AuAlSiSe4 (space group I-4, tetragonal) was studied in HSE12, where its B0 equals 41 GPa.

Within r²SCAN, Nb6V4CrFe (space group C2/m, monoclinic) is found to have a B0 of 191 GPa.

Ti2Zr2GeSi (space group P4mm, tetragonal) was studied in MACE-MPA-0 (machine-learned potential), where its B0 equals 117 GPa.

Cd4S2SeTe (space group I-42m, tetragonal) was studied in Stillinger-Weber (force field), where its B0 equals 54 GPa.

Within GGA-PBEsol, K2TeO4 (space group I4/mmm, tetragonal) is found to have a B0 of 70 GPa.

Within MACE-MPA-0 (machine-learned potential), BaLaTe2 (space group P4/mmm, tetragonal) is found to have a B0 of 42 GPa.

Al4PN3 (space group Pm-3m, cubic) was studied in GGA-PBEsol, where its B0 equals 190 GPa.

FeSi (space group R-3m, rhombohedral) was studied in PET-OMAD-S (machine-learned potential), where its B0 equals 240 GPa. In experiments on FeSi (B20, P213), the bulk modulus is 184.7 GPa (powder, 300 K, X-ray diffraction in diamond anvil cell).